Computed values

Within HSE06@PBE, AlInPAs in Pm (+3% uniaxial strain along [010], other dimensions held) is found to have a theoretical smallest direct gap of 1.526 eV. Ti2MnO4 in Fd-3m was studied in PBE+U, where its lattice parameter a equals 8.651 angstrom. Experiment gives Ti2MnO4 (Fd-3m) a = 8.6 Å (spinel, powder). Within PBEsol, V2Hf2N3 in R3m is found to have a V/N of 11.1 A^3/atom. Within PET-OMat-S (machine-learned potential), rocksalt potassium fluoride is found to have a V/N of 19.9 A^3/atom. Experiment gives it a volume of 19.11 Å³/atom (diffraction). Within PET-OMat-S (machine-learned potential), Al2Ga3InN6 in Cm (+3% biaxial strain in the (001) plane) is found to have a V/N of 12.5 A^3/atom. MnAuSi in F-43m was studied in PBE, where its net magnetization equals 1.33 μB/atom. Within PBEsol, InCuAg in I4mm (remark: without LO-TO splitting) is found to have a highest Γ-point phonon frequency of 164 cm⁻¹. Sr2Ni5Cd5 in P-6m2 was studied in PBE (remark: doubtful), where its average DOS within approximately ±0.4 eV of the Fermi level equals 0.741 states/eV per atom. Within PBE+D3(BJ), ReMo3S8 in Pmm2 (-1% biaxial strain in the (010) plane) is found to have a d_max from Mo to its first coordination shell of 2.431 angstrom and a strain component in the direction normal to (010) of 0.450 %. Within LDA, ReTaS3Te in P3m1 is found to have an average DOS within approximately ±0.2 eV of the Fermi level of 0.609 states/eV per atom. Within rSCAN, a sheet of YCI (-1.2% biaxial strain in its plane) is found to have an average DOS within approximately ±0.2 eV of the Fermi level of 0.311 states/eV per atom. Sn2Hg6Se7Te in Pm (on the lattice of Pb6Sn2Se7Te) was studied in PBEsol, where its mean nearest-neighbor separation equals 2.676 angstrom and its mean Hg-site bond distance (CN = 6) equals 3.088 angstrom. CrTaTe4 in P2/m (+1% uniaxial strain along [010]) was studied in rev-vdW-DF2, where its net magnetization equals 0.42 μB/atom. Within PBE, Ba2BiTaO6 in P4/mmm (at 3 GPa) is found to have a lattice parameter a of 4.296 angstrom, a lattice parameter c of 8.636 angstrom, a mass per unit volume of 7.923 g cm⁻³, a mean nearest-neighbor separation of 2.259 angstrom, a shortest Ba–X distance (X in the first shell) of 3.030 angstrom and a d_max from Ba to its first coordination shell of 3.061 angstrom. NbTaO5 in P2/m was studied in LAK, where its reciprocal of the direction-averaged inverse hole effective mass equals 1.743 m₀. NbTi3Si4 in Pmmm was studied in PET-OMAD-S (machine-learned potential), where its E_f equals -0.57 eV per atom.